DFT results

trigonal calcium aluminum selenide (Ca2Al2Se5) (No. 164) by HSE06+D3 -> elastic stiffness constant C33 35.53 GPa, elastic stiffness constant C44 10.29 GPa, νH 0.266
rhombohedral holmium potassium selenide (HoKSe2) (No. 166) by r2SCAN+SOC -> net spin moment 0.99 μB per atom
cubic silicon nitride, (111) plane strained biaxially by +3% by MACE-MPA-0 (machine-learned potential) -> volume per atom 9.0 Å³ per atom; vs measured: unstrained Si3N4 (P63/m): volume = 10.40 Å³/atom (295 K, diffraction)
PtTe2 (P-3m1), +2% biaxial strain in the (0001) plane by revTPSS -> volume per atom 25.0 Å³ per atom; vs measured: unstrained PtTe2 (P-3m1): volume = 24.43 Å³/atom (diffraction)
trigonal Mg2Y3Al intermetallic (No. 164) by r²SCAN -> electronic density of states near the Fermi level (within about 0.2 eV) 0.838 states/eV per atom, GH 35.29 GPa, Young's modulus (Voigt–Reuss–Hill average) 86.28 GPa, elastic stiffness constant C11 115.6 GPa, elastic stiffness constant C12 27.54 GPa, elastic stiffness constant C13 13.66 GPa
monoclinic C16H24I4CuN2 (No. 5) by r2SCAN+D3(BJ) (remark: doubtful) -> direction-averaged hole mass mh (harmonic mean) 4.738 m0
tetragonal yttrium iron oxide (Y2FeO4) (No. 139), at 6 GPa by GGA-PBEsol -> volume per atom 11.2 Å³ per atom
SrCaTiO4 (Cmcm) by r²SCAN -> GH 80.61 GPa, Young's modulus (Voigt–Reuss–Hill average) 204.4 GPa, νH 0.268, longitudinal acoustic velocity (polycrystalline average) 7.648 km/s, aggregate shear-wave velocity VS 4.306 km/s
tetragonal PtPdAuGa intermetallic (No. 99) by PET-OMAD-S (machine-learned potential) -> GH 46.34 GPa, Young's modulus (Voigt–Reuss–Hill average) 128.1 GPa, elastic stiffness constant C11 243.5 GPa, elastic stiffness constant C12 140.6 GPa, elastic stiffness constant C13 159.6 GPa, elastic stiffness constant C33 216.6 GPa
monoclinic C6H4S4 (No. 14) by PET-MAD-S 1.6+D3(BJ) (machine-learned potential) -> lowest ω_opt(Γ) (< 0 if imaginary) -25.18 cm^-1
hexagonal niobium diselenide (No. 186), +0.5% [11-20] uniaxial strain by rev-vdW-DF2 -> electronic density of states near the Fermi level (within about 0.4 eV) 0.744 states/eV per atom, E(ε) − E(0) 0.182 meV per atom, uniaxial stress (tension positive) 0.616 GPa
Hg3SnPb2As3Sb3 (Cm) by PBEsol+SOC -> electronic density of states near the Fermi level (within about 0.4 eV) 0.188 states/eV per atom